DFT results

CaTi2O4 [Cmcm]
functional: SevenNet-l3i5 (machine-learned potential)
volume: 11.0 Å³/atom
measured: volume = 10.87 Å³/atom (diffraction)

trigonal barium silicide
functional: DFT (PBEsol)
energy of formation: -0.42 eV/atom
measured: BaSi2 (Pnma): formation enthalpy = -140 kJ/mol, or -0.484 eV/atom (powder, Knudsen effusion vapour pressures)

Bi2O2ClBr [P4mm]
functional: PBE0
computed widest gap near the Fermi level: 4.015 eV
computed gap between filled and empty levels: 4.015 eV

Mg2In7 [P-31m]
functional: DFT-LDA
remark: doubtful
density of states within about 0.2 eV of the Fermi level: 0.334 states/eV per atom

KAlS2 [C2/c], (001)-oriented surface, 7.6 Å thick film
functional: SevenNet-l3i5 (machine-learned potential)
surface energy: 0.47 J/m2

Pt3Ni [R-3m], (11-20)-oriented surface, 4.1 Å thick film
functional: HSE06 hybrid DFT
density of states within about 0.2 eV of the Fermi level: 0.275 states/eV per atom
spin polarisation near the Fermi level: -19.16 %
largest spin moment on one atom: 1.394 μB

MgRhSi2 [Cmcm], (010)-oriented surface, 13.4 Å thick film
functional: r2SCAN+D3(BJ)-ATM
density of states within about 0.2 eV of the Fermi level: 0.253 states/eV per atom

Hf5Fe2Au [I4/mcm], Zr substituting for Hf (Zr_Hf) (14-fold site), 1/20 substitution
functional: PET-OMat-S (machine-learned potential)
substitution energy: 0.17 eV

Cs4PtO4 [I4/m], (001)-oriented surface, 8.8 Å thick film
functional: SevenNet-l3i5 (machine-learned potential)
surface energy: 0.18 J/m2

CdHgZn5Te7 [R3m], neutral Hg-on-Zn antisite (site 1 of 5), 42-atom cell
functional: B3LYP
computed widest gap near the Fermi level: 1.501 eV
computed gap between filled and empty levels: 1.501 eV

MgYSn2 [I-42m], neutral missing Sn atom (v_Sn) (10-fold site), 32-atom cell, μ_i = μ_i(pure element)
functional: DFT-LDA
remark: doubtful: it includes the strain energy of another functional's geometry
defect formation energy: 2.52 eV

V3Al [Pm-3n], In substituting for Al, 25% In
functional: r2SCAN+D3(BJ)
density of states within about 0.4 eV of the Fermi level: 1.290 states/eV per atom

TaMoFe4 [F-43m], neutral Fe-on-Ta antisite, 24-atom cell, from the pure elements
functional: SevenNet-l3i5 (machine-learned potential)
defect formation energy: 1.29 eV

CoPt3, (111) slab, about 11 Å thick, with titanium in place of the outermost cobalt
functional: PBEsol+SOC
density of states within about 0.2 eV of the Fermi level: 1.375 states/eV per atom
largest spin moment on one atom: 1.973 μB
largest orbital moment on one atom, in size: 0.091 μB

Mg3Se2S [Pm]
functional: MS1
computed band gap: 3.66 eV

Fe4CoAl2 [R-3m]
functional: SevenNet-0 (machine-learned potential)
energy of formation: -0.31 eV/atom

SrPdAl3 [I4mm], (100)-oriented surface, 8.7 Å thick film
functional: r2SCAN meta-GGA
computed band gap: 0.00 eV

BaZn3Al4 [P4/mmm], Sn substituting for Al, 1 in 16
functional: r2SCAN meta-GGA
density of states within about 0.4 eV of the Fermi level: 0.308 states/eV per atom

scheelite-type zirconium orthogermanate, (101)-oriented surface, 4.4 Å thick film
functional: SevenNet-0 (machine-learned potential)
surface energy: 0.86 J/m2

SrMg2Au4Al [R-3m]
functional: r2SCAN meta-GGA
density of states within about 0.2 eV of the Fermi level: 0.375 states/eV per atom

Nb3S4 [P63/m], Fe substituting for Nb (Fe_Nb), 1/12 substitution
functional: HSE06 hybrid DFT
density of states within about 0.4 eV of the Fermi level: 0.257 states/eV per atom
spin polarisation near the Fermi level: 2.61 %
net spin moment of the cell: 2.483 μB
largest spin moment on one atom: 3.267 μB

K2PdTe2 [Cmc21]
functional: DFT (PBEsol)
hole mass (harmonic mean over directions): 1.431 m_e
shear modulus (Hill average): 6.65 GPa
Young's modulus (Hill average): 18.23 GPa
highest zone-centre vibration of the computed cell: 205.3 cm⁻¹
Poisson's ratio (Hill average): 0.370
longitudinal speed of sound in a polycrystal: 2.689 km/s

FeCo2 [R3m], neutral missing Fe atom (v_Fe) (6-fold site), supercell size: 24 atoms
functional: PBEsol+DMFT
largest lasting moment of a d shell in the paramagnet: 2.489 μB
largest instantaneous moment of a d shell: 2.751 μB

Ta2NbGaN [Cmc21]
functional: r2SCAN meta-GGA
volume: 14.3 Å³/atom

Y8Cu3Au3Zn2 [I4/mmm]
functional: DFT (PBEsol)
longitudinal speed of sound in a polycrystal: 4.105 km/s
transverse speed of sound in a polycrystal: 2.188 km/s
elastic Debye temperature: 261.9 K

Fe7Ir [I4/mmm], (100)-oriented surface, 6.0 Å thick film
functional: HSE06 hybrid DFT
work function: 4.80 eV

lanthanum lutetium oxide [P63/mmc]
functional: WC
remark: doubtful
hole mass (harmonic mean over directions): 2.628 m_e

BaPt2GeBi [P21/m]
functional: HISS+SOC
computed band gap: 0.00 eV

Ca2BiSbO6 [R3], neutral Ca-on-Sb antisite, 40-atom cell
functional: optB86b-vdW
net spin moment of the cell: 3 μB
largest spin moment on one atom: 0.261 μB

Ba2LaCu5S6 [C2/m], neutral Cu vacancy (next to 1 Cu and 4 S), 42-atom cell, from the pure elements
functional: r2SCAN meta-GGA
remark: doubtful: it includes the strain energy of another functional's geometry
defect formation energy: 0.21 eV

ScHfZn2 [Fm-3m], (110)-oriented surface, 9.3 Å thick film
functional: DFT (PBEsol)
computed band gap: 0.00 eV

Mg3Au2In [P4/mmm], (110)-oriented surface, 9.4 Å thick film
functional: v2-sregTM
density of states within about 0.2 eV of the Fermi level: 0.376 states/eV per atom